PET-OMat-S (machine-learned potential) gives rock-salt PbTe [Fm-3m] a volume of 35 Å^3/atom. When PbTe (Fm-3m) is measured, the volume is 33.60 Å³/atom (diffraction).

DFT (PBEsol) gives Co3Pd [Imm2] (uniaxially strained by -3% along [100], zero transverse strain) a magnetic moment per atom of 1.4 μ_B/atom.

PET-OMat-S (machine-learned potential) predicts that PbCdSnTe3 [Cm] (+3% uniaxial strain parallel to [100]) has an E_strain of 1.496 meV/atom and a stress along the uniaxial loading direction (positive for tension) of 0.508 GPa.

GW (G0W0 from PBE) predicts that chalcopyrite magnesium silicon diphosphide has a calculated direct band gap of 2.038 eV. As measured, it has a band gap of 2.34 eV (chalcopyrite, UV-vis-NIR transmittance).

PET-MAD-S 1.6 (machine-learned potential) predicts that SnHf2N4 [Imma] has a bulk modulus of 201 GPa.

DFT (PBE) predicts that Nb5C2N3 [Immm] (ε_biax = -1.2% in the (001) plane) has a volume of 11 Å^3/atom.

RPBE gives HgBa2CoO4 [P4/mmm] (remark: doubtful: it includes the strain energy of another functional's geometry) a formation energy per atom of -1.6 eV/atom.

PET-OMAD-S (machine-learned potential) gives Si3C [P-4m2] a volume of 15 Å^3/atom.

r2SCAN meta-GGA gives Ru2PtAg [P3m1] (-1.5% biaxial strain in the (0001) plane) (remark: doubtful) an E_strain of 11.63 meV/atom.

DFT (PBEsol) gives InAlSb2 [P3m1] (+1% uniaxial strain along [11-20]) an electron effective mass m* of 0.04 m_e.

DFT (PBE) gives spinel MgGa2O4 [Fd-3m] a ρ of 5.010 g/cm³, a mean nearest-neighbour distance of 2.000 Å, a lattice constant a of 8.452 Å and an average distance from the Mg site to its 4 nearest neighbors of 1.991 Å. Experiment gives it a density of 5.298 g/cm³ (spinel, X-ray density) and a = 8.295 Å (spinel).

PET-MAD-S 1.6 (machine-learned potential) gives ordered Mg0.5Zn0.5S0.25Se0.75 [P3m1] (ε_biax = +1% in the (0001) plane) a volume of 24 Å^3/atom.

DFT (PBEsol) predicts that tantalum(IV) carbide (TaC) [P3m1] (external pressure of 4 GPa) has a volume of 13 Å^3/atom. Experiment gives TaC (Fm-3m) at ambient pressure a volume of 11.04 Å³/atom (diffraction).

PET-OMAD-S (machine-learned potential) predicts that MgZn5S4Te2 [P3m1] (+1.5% biaxial strain in the (0001) plane) has an E_strain of 3.540 meV/atom and an average in-plane stress (σ_xx + σ_yy)/2 (tensile > 0) of 1.631 GPa.

TPSS gives Mg2SnSiN4 [I-4] (-3% biaxial strain in the (001) plane) a hole effective mass (harmonic mean over directions) of 1.367 m_e.

PBE+U predicts that Na4CuVO5 [Cmcm] has a formation energy per atom of -1.9 eV/atom.

GW (G0W0 from PBE) gives InGaAlP3 [Imm2] (ε_biax = +3% in the (001) plane) a calculated energy band gap of 1.8 eV.

r2SCAN meta-GGA gives ZnGaAlO4 [Imma] (ε_biax = +4.5% in the (100) plane, all other strains zero) an E_strain of 55.72 meV/atom and an average in-plane stress (σ_xx + σ_yy)/2 (tensile > 0) of 18.27 GPa.

DFT (PBE) predicts that Co3NiB2 [Fmm2] (-0.75% uniaxial strain parallel to [010]) has a longest Co–X distance (X = first-shell neighbor) of 2.690 Å and a ⟨ε_⊥⟩ of 0.269 %.

GFN1-xTB (tight binding) gives bcc metallic silver a single-crystal elastic constant C11 of 98.07 GPa, a single-crystal elastic constant C12 of 115.1 GPa and a single-crystal elastic constant C44 of 45.96 GPa.

AM05 predicts that RuSi [F-43m] has a calculated direct band gap of 0.474 eV. Measurements on RuSi (P213) find a band gap of 0.31 eV (activated resistivity).

GW (G0W0 from LDA) predicts that wurtzite AlSb [P63mc] (+1.2% biaxial strain in the (0001) plane) has a calculated energy band gap of 1.1 eV. When unstrained AlSb (zincblende, F-43m) is measured, the band gap is 1.58 eV (300 K).

DFT (PBEsol) gives ordered Sn0.5Ge0.25Si0.25O2 [Cmmm] a hole effective mass (harmonic mean over directions) of 1.362 m_e, a G_H of 116.6 GPa, a Young's modulus (Voigt–Reuss–Hill average) of 298.4 GPa, a Poisson's ratio (Hill) of 0.280 and a polycrystalline longitudinal sound velocity of 7.826 km/s.

DFT (PBEsol) gives Pb3ZrTi2O9 [Pm] ([100]–[010] shear strain: +1.5%) an E_strain of 0.344 meV/atom and a shear stress component of 0.679 GPa.

vdW-DF-cx gives ordered Hf0.5Zr0.5O2 [Pmmn] (ε_biax = +2% in the (001) plane) an electron effective mass m* of 0.86 m_e.

DFT (PBEsol) gives rutile magnesium difluoride [P4_2/mnm] (ε_biax = -3.6% in the (001) plane, all other strains zero) (remark: without LO-TO splitting) a highest phonon wavenumber at q = 0 (without LO–TO splitting) of 572 cm^-1. In the lab, unstrained MgF2 (rutile, P42/mnm) shows a highest zone-centre phonon of 511.2 cm⁻¹ (single crystal, 300 K, Raman spectroscopy).

HSE06@PBE predicts that a two-dimensional crystal of Pt3TeSSe4 (uniaxial strain ε_xx = +1.6%, x ∥ shortest lattice vector) (remark: doubtful) has an IP of 6.2 eV.

HSE03 predicts that rutile-type nickelous fluoride has a calculated energy band gap of 5.6 eV. As measured, it has a band gap of 9.0 eV.

BLYP predicts that B27 iron monoboride (ε_biax = +1.6% in the (001) plane) has a density of electronic states g(E) within roughly 0.2 eV on either side of the Fermi level of 0.813 states/eV per atom, an electron spin polarization in an energy window around E_F of -74.80 % and a maximum atom-resolved spin moment of 1.202 μB. As measured, unstrained FeB (Pnma) has an ordered moment of 1.1 μB (for Fe, 4 K, magnetisation).

r2SCAN meta-GGA predicts that Pt6SnGeSi [P-6] (remark: doubtful: it includes the strain energy of another functional's geometry) has a formation energy per atom of -0.4 eV/atom.

PBE+D3(BJ) gives NbWSSe3 [P3m1] a lattice constant a of 3.312 Å, a unit-cell parameter c of 12.52 Å, a ρ of 7.622 g/cm³, a mean nearest-neighbour distance of 2.522 Å, a min. Nb–1NN distance of 2.573 Å and a longest Nb–X distance (X = first-shell neighbor) of 2.575 Å.

vdW-DF-cx gives ordered TaSi0.5Ge0.5 [Immm] (remark: doubtful: it includes the strain energy of another functional's geometry) a formation energy per atom of -0.2 eV/atom.